Calculations on Pd$_5$YCaAsP (No. 99) with MACE-MPA-0 (machine-learned potential) yield a volume of 17.6 Å³ per atom. Calculations on SrIrPd (Imma) (on the lattice of SrIrNi) with r²SCAN yield a bulk modulus B$_0$ of 187 GPa. Calculations on CaLiP (P63/mmc) with r²SCAN yield a heat of formation of -1.18 eV per atom. Calculations on Ir$_2$MoCr (No. 10) with PET-OMat-S (machine-learned potential) yield an arithmetic mean of the Voigt and Reuss shear moduli of 142.7 GPa, a Hill-averaged Young's modulus of 366.8 GPa, a VRH Poisson's ratio of 0.285, an isotropic aggregate V$_P$ of 5.498 km/s, a S-wave velocity of the polycrystalline material of 3.016 km/s and a Debye temperature from elastic constants of 414.5 K. Calculations on ordered Cd$_{0.4}$Hg$_{0.2}$Mg$_{0.4}$S$_{0.8}$Se$_{0.2}$ (No. 5) (50% unlike-species pairs, C2 ordering) with PET-OMAD-S (machine-learned potential) yield a volume of 19.6 Å³ per atom. Calculations on PbV (No. 198) with HSE06 yield a heat of formation of 0.54 eV per atom. Calculations on a two-dimensional crystal of ReMo$_2$WS$_8$ (uniaxial ε = +2% along the shortest lattice translation) with PBEsol yield an electronic density of states near the Fermi level (within about 0.2 eV) of 0.474 states/eV per atom, an E$_{strain}$ of 0.832 meV atom⁻¹ and an in-plane uniaxial stress (+ tensile, − compressive) of 0.916 N/m. With PBEsol, we obtain for Mg3VNi4 (R-3m) (-2.4% uniaxial strain along [11-20]) an electronic density of states near the Fermi level (within about 0.2 eV) of 0.812 states/eV per atom, an E$_{strain}$ of 3.174 meV atom⁻¹ and a stress along the uniaxial loading direction (positive for tension) of -2.988 GPa. Calculations on BiHg$_3$I$_3$ (No. 6) (-4.5% [010] uniaxial strain) with r²SCAN yield a R(589 nm) of 28.11 %, a n at 589 nm of 3.069, a n at 193 nm of 1.699 and an absorption index k at 193 nm of 1.509. With HSE06, we obtain for TiNi5Cu2 (I4/mmm) a volume of 11.3 Å³ per atom. With evGW0@r²SCAN, we obtain for InAgOS (No. 14) (same cell size and shape as AgGaOS) a computed direct band gap of 1.546 eV and a median optical excitation energy of 5.956 eV. With PET-OMat-S (machine-learned potential), we obtain for Ta$_5$TiGe$_3$ (No. 146) ((0001)-plane biaxial strain: -0.8%) an E$_{strain}$ of 1.394 meV atom⁻¹ and a direction-averaged in-plane stress σ$_{ip}$ (positive for tension) of -1.416 GPa. With LDA, we obtain for Ga$_2$CdCoSr (No. 123) an electronic density of states near the Fermi level (within about 0.2 eV) of 0.670 states/eV per atom. Calculations on NiRb$_3$H$_6$ (No. 225) with AM05 yield a VRH Poisson's ratio of 0.259, an isotropic aggregate V$_P$ of 3.281 km/s, a S-wave velocity of the polycrystalline material of 1.870 km/s and a Debye temperature from elastic constants of 243.6 K. Calculations on C6H6S6 (P21/c) with r²SCAN+D3(BJ) yield a length of lattice vector a of 8.032 angstrom, a unit cell dimension b of 6.023 angstrom, a lattice parameter c of 10.15 angstrom, a mass density of 1.882 g/cc, a ⟨d$_{NN}$⟩ of 1.314 angstrom and a ∠(a, c) of the conventional cell of 103.6 degrees. When C6H6S6 (P21/c) is measured, a = 8.111, b = 6.146, c = 10.242 Å (293 K, X-ray diffraction, on the paper's own axes). Calculations on RbTiBr3 (P63/mmc) with r²SCAN (remark: doubtful: it relaxed to a cell whose proportions differ from the given one's by over 8%) yield an electronic density of states near the Fermi level (within about 0.2 eV) of 0.963 states/eV per atom, a spin polarization around the Fermi energy of 100 % and a max. atomic spin moment m$_s$ of 1.409 μ_B. With MS0, we obtain for AuRb$_2$Cs$_3$SbP (No. 160) a hole effective mass (harmonic mean over directions) of 1.116 m0. Calculations on Ga6TeSe2S3 (P3m1) (+1% uniaxial strain along [1-100]) with HSE06+D3 yield a computed direct band gap of 0.799 eV, an E$_{strain}$ of 0.473 meV atom⁻¹ and a stress along the uniaxial loading direction (positive for tension) of 0.927 GPa. Calculations on HgTiMg$_2$ (No. 123) with r²SCAN yield an electronic density of states near the Fermi level (within about 0.2 eV) of 0.781 states/eV per atom, a ⟨v$_F$⟩ of 3.639 10⁵ m/s, an arithmetic mean of the Voigt and Reuss shear moduli of 36.26 GPa, a Hill-averaged Young's modulus of 93.64 GPa, a single-crystal elastic constant C11 of 99.38 GPa and a single-crystal elastic constant C12 of 78.11 GPa. With HSE06, we obtain for Lu$_3$O (No. 193) ((10$\bar{1}$0)-plane biaxial strain: +0.8%) a computed VBM–CBM gap of 0.00 eV. Calculations on RuNi2Pt2Pd (P4mm) with PBEsol yield a mass density of 15.04 g/cc and a ⟨d$_{NN}$⟩ of 2.571 angstrom. With RPA@r²SCAN, we obtain for Hf$_3$MgN$_4$ (No. 221) a heat of formation of -1.71 eV per atom. Calculations on Ni$_2$Cd$_2$MgO$_5$ (No. 8) with PBEsol yield a ⟨d⟩ from the Ni site to its 4 NNs of 1.906 angstrom. With PBEsol, we obtain for MoLi$_2$NaO$_4$ (No. 113) a volume of 9.1 Å³ per atom. With mBJ, we obtain for MgSr$_2$AsPO$_8$ (No. 160) a computed direct band gap of 6.077 eV. Calculations on CuTa (No. 221) with r²SCAN yield an electronic density of states near the Fermi level (within about 0.2 eV) of 0.365 states/eV per atom and a ⟨v$_F$⟩ of 3.352 10⁵ m/s. Calculations on ordered Hg$_{0.5}$Cd$_{0.5}$S$_{0.5}$Te$_{0.5}$ (No. 160) ((0001)-plane biaxial strain: -1%) with SG4 yield a volume of 29.3 Å³ per atom. With rev-vdW-DF2, we obtain for PtP (No. 166) a volume of 16.6 Å³ per atom. Calculations on PdSiSe$_3$ (No. 12) (+2% [100] uniaxial strain) with GLLB-SC yield a computed VBM–CBM gap of 1.72 eV. Calculations on MnFe3Pd (I4mm) with r²SCAN yield a heat of formation of -0.08 eV per atom. With PBEsol, we obtain for rock-salt rubidium fluoride (+1% [110] uniaxial strain) a static ε$_r$ of 7.1. Experimentally, unstrained RbF (NaCl structure, Fm-3m) has a static permittivity of 6.5 (300 K). With HSE06, we obtain for Ca3PBrCl2 (P4/mmm) a computed direct band gap of 2.664 eV, an arithmetic mean of the Voigt and Reuss shear moduli of 27.54 GPa, a Hill-averaged Young's modulus of 67.45 GPa, a single-crystal elastic constant C11 of 91.96 GPa, a single-crystal elastic constant C12 of 13.12 GPa and a single-crystal elastic constant C13 of 14.75 GPa.